Computed values

Q: What does PBE+D3(BJ) give for BiVSe4 (No. 156)?
A: The electronic density of states near the Fermi level (within about 0.2 eV) is 0.777 states/eV per atom, the spin polarization P close to the Fermi level is 41.95 % and the largest local magnetic moment (spin contribution) is 1.331 μB.

Task: estimate the HSE06@PBE result for In2AlGaO6 (No. 8) ((100) in-plane biaxial strain of -4.5%).
Answer: calculated band gap 3.96 eV

Q: What does PBEsol give for Ti2PbC MAX phase?
A: The electronic density of states near the Fermi level (within about 0.2 eV) is 0.521 states/eV per atom.

Q: What does LDA give for NbP (P63/mmc) (started as wurtzite)?
A: The formation energy per atom is -0.57 eV/atom.

In experiments on SiC (R3m), the volume is 10.34 Å³/atom (27-layer polytype, diffraction).
Q: What does PBEsol give for 27R-silicon carbide (No. 160)?
A: The atomic volume is 10.3 Å³/atom.

Experiment gives OsS2 (cubic, Pa-3) a density of 9.47 g/cm³.
Q: What does PBEsol give for osmium disulfide (OsS2) (No. 58)?
A: The calculated density is 9.205 g/cm^3, the average nearest-neighbor distance is 2.317 Å, the a is 4.511 Å, the cell length b is 5.627 Å, the c-axis length is 3.616 Å and the average nearest-neighbor distance at the 6-coordinate Os site is 2.336 Å.

Q: What does SevenNet-l3i5+D3(BJ) (machine-learned potential) give for Ba3HfTi2O9 (P4mm) (remark: doubtful; without LO-TO splitting)?
A: The highest-frequency Γ mode without LO–TO splitting is 685 cm^-1.

Q: What does PBEsol give for Al2AsSb (No. 160)?
A: The formation energy per atom is -0.23 eV/atom.

Q: What does PBE give for Ca2HfSnO6 (No. 225) (at p = 4.5 GPa) (remark: doubtful)?
A: The harmonic mean of the directional hole effective masses is 1.216 mₑ.

Task: estimate the PBE result for Ni2CuSn (No. 160) ((0001) in-plane biaxial strain of +1%).
Answer: electronic density of states near the Fermi level (within about 0.2 eV) 0.515 states/eV per atom

Task: estimate the PBEsol result for KLaRu2O6 (No. 123) (biaxially strained by -3% in the (100) plane, cell otherwise fixed).
Answer: average nearest-neighbor distance 2.044 Å, minimum first-shell distance around K 2.751 Å and maximum distance from K to its first-shell neighbors 2.847 Å

Task: estimate the LDA result for HfSi3O8 (No. 12).
Answer: atomic volume 8.7 Å³/atom